How well do first-principles methods describe Ba(ClO4)2·3H2O (P63/m)?

Formation energy
- calculated, r²SCAN: -0.882 eV/atom
- lab: -405.4 kcal/mol for Ba(ClO4)2(H2O)3, or -0.879 eV/atom (formation enthalpy, 298 K)
- lab: -1696 kJ/mol for Ba(ClO4)2(H2O)3, or -0.8789 eV/atom (formation enthalpy, 298 K)

Volume
- calculated, r²SCAN: 11 Å³/atom
- lab: 11.07 Å³/atom (diffraction)

Density
- calculated, r²SCAN: 2.94 g/cm³
- lab: 2.87 g/cm³